ScAlN₂ (R3̄m), +3% [112̄0] uniaxial strain by DFT (PBEsol) (remark: doubtful) → electron effective mass 0.36 electron masses
TmCoGe (Pnma) by DFT (PBE) → volume 17.0 Å³ per atom
zinc germanium dinitride (ZnGeN₂) (R3m) by SevenNet-l3i5 (machine-learned potential) → formation energy -0.06 eV per atom
WO3 (P4/nmm) by DFT (PBEsol) → density 6.903 g/cm³, mean distance to the nearest neighbour 1.834 Å, lattice constant a 5.332 Å, lattice constant c 3.923 Å, shortest distance from W to another atom 1.767 Å; vs expt.: a = 5.25, c = 3.915 Å (tetragonal, above 700 °C); WO3 (P21/c): density 7.16 g/cm³ (crystalline, approximate)
β-MoGe2 (I4/mmm) by PET-MAD-S 1.6 (machine-learned potential) → volume 15.0 Å³ per atom; vs expt.: MoGe2 (Pnma): volume 15.65 Å³/atom (diffraction)
tungsten(IV) selenide (WSe₂), 2D form by PBEsol+SOC → hole mass (harmonic mean over directions) 0.342 m_e
Sc₃CoC₄ (Immm), -1% [100] uniaxial strain by DFT (PBEsol) → volume 10.8 Å³ per atom; vs expt.: unstrained Sc3CoC4 (Immm): volume 11.11 Å³/atom (293 K, diffraction)
rock-salt SrO (Fm-3m), at 20 GPa by rigid-ion Morse (force field) → volume 14.4 Å³ per atom; vs expt.: SrO (Fm-3m) at ambient pressure: volume 17.01 Å³/atom (diffraction)
ψ-Au₃In₂, +1.2% isotropic strain within the (0001) plane by DFT (PBE) → lattice constant a 4.752 Å, lattice constant c 5.715 Å, density 12.19 g/cm³, mean distance to the nearest neighbour 2.832 Å, shortest distance from In to its first shell of neighbours 2.801 Å, longest distance from In to its first shell of neighbours 3.443 Å; vs expt.: unstrained Au3In2 (P-3m1): a = 4.537, c = 5.659 Å (X-ray diffraction)
MnCdC₂O₆ (R3̄) by DFT (PBEsol) → magnetic moment 0.50 μB per atom
CoPd₃Ni₂ (C2/m) by DFT-LDA → density of states within about 0.2 eV of the Fermi level 1.321 states/eV per atom, spin polarisation near the Fermi level -70.58 %, largest spin moment on one atom 1.864 μB
InGaS2 (P-3m1), on the lattice of InGaSe2 by PBE+D3(BJ) → mean distance to the nearest neighbour 2.494 Å, mean distance from the S site to its 3 nearest neighbours 2.494 Å
MgTl2As2 (R-3m) by PBE+D3(BJ) (remark: doubtful) → lowest optical phonon at the zone centre (negative if imaginary) 34.72 cm⁻¹
mercury(II) sulfide (HgS) (P6₃mc) by DFT (PBEsol) (remark: without LO-TO splitting) → highest zone-center phonon 284 cm⁻¹; vs expt.: HgS (P3121): highest zone-centre phonon 342 cm⁻¹ (Raman and infrared spectroscopy)
Al2PAs (P3m1), +1.5% uniaxial strain along [11-20] by r2SCAN meta-GGA → calculated smallest direct gap 2.554 eV
Hf₃CN₂ (C2/m), ordered C2/m structure with 44% unlike-atom pairs by PET-OMAD-S (machine-learned potential) → volume 11.7 Å³ per atom